Formula, Symmetry, Case, lab value, Theory, Remark, Mean atomic volume [Å3/atom]
SnAlBa, P-6m2, -, -, SCAN, -, 32
CdPd2La, R-3m, -, -, optB86b-vdW, -, 22
Re4S4Te3Se, R3m, -, -, HISS, -, 20
Ba4Ge3O10, I4/mmm, -1.5% uniaxial strain along [110], -, optPBE-vdW, -, 14
GaZrSc2C, P4/mmm, -, -, r2SCAN+D3(BJ)-ATM, -, 18
dicobalt nitride, Pnnm, +2.4% biaxial strain in the (001) plane, unstrained Co2N (Pnnm): volume 9.52 Å³/atom (diffraction), hybrid DFT (HSE06), -, 9
CdHgTe2, Pmn21, -, -, r2SCANh, -, 37
SnGaLiS4, I-4, -, -, PET-OMAD-S (machine-learned potential), -, 23
RhKF6, R-3, -, -, PET-OMat-S (machine-learned potential), doubtful, 16
hexagonal Pd2Ge, P-62m, -, -, MS-B86bl, -, 15
Cu3Al2Mo3, P-4m2, -, -, DFT (PBEsol), -, 14
NbSiSb, P4/nmm, -, -, DFT-LDA, -, 18